First-principles data

## Br5Cs2HfI (I4mm), +1% [110] uniaxial strain
DFT-r2SCAN results
lowest optical phonon at the zone centre (negative if imaginary): 22.28 cm⁻¹
mean electronic relative permittivity: 3.215
long-wavelength refractive index (mean over directions): 1.793

## M'-type lutetium orthotantalate, (100) biaxial strain, ε = -2.4%
DFT-PBEsol results
lowest optical phonon at the zone centre (negative if imaginary): 108.9 cm⁻¹
mean electronic relative permittivity: 4.901
long-wavelength refractive index (mean over directions): 2.214
experiment: unstrained LuTaO4 (M'-type fergusonite, P2/a, P2/c): electronic permittivity = 4.18 (ceramic, 300 K, infrared reflectivity fit)